Simulation summary

We ran HSE on BaLa2GeSe2 (P-3m1) and found that its net moment is 0.0 μB/atom.
When TaC (tantalum monocarbide) (#166) is calculated with r²SCAN, the shear modulus is 223 GPa and the Young's modulus is 548 GPa. In the lab, TaC (Fm-3m) shows a shear modulus of 216 GPa (room-temperature experiment of Brown et al. 1966) and a Young's modulus of 560 GPa.
We ran r2SCAN+U on CaMo2O4 (#62) and found that its computed least direct gap is 3.38 eV.
We ran r²SCAN on GaAl3O6 (#206) and found that its volume is 9 Å³/atom.
When CaTaN2 (Fd-3m) is calculated with r²SCAN, the volume is 12 Å³/atom.
When Mg3Zn5O8 (#156) is calculated with HSE, the energy of formation is -2.0 eV/atom.
When Sr2Al3O6Te (#139) (temperature: 300) is calculated with Boltzmann equation in PET-MAD, on a structure that the potential relaxed and DFT didn't, the share of the lattice thermal conductivity that is tunnelling between modes at 300 K by the Boltzmann equation in a learned potential is 27.48 %, the share of the heat-carrying phonons' scattering that is by four-phonon collisions at 300 K by the Boltzmann equation in a learned potential is 10.8 %, the free path beyond which half of the heat is carried at 300 K by the Boltzmann equation in a learned potential is 2.7 nm, the lattice thermal conductivity along a at 300 K by the Boltzmann equation in a learned potential is 2.30 W/(m K), the lattice thermal conductivity along b at 300 K by the Boltzmann equation in a learned potential is 2.30 W/(m K) and the lattice thermal conductivity along c at 300 K by the Boltzmann equation in a learned potential is 2.48 W/(m K).
When Ca6AgIn2 (#136) is calculated with r²SCAN, the energy of formation is -0.4 eV/atom.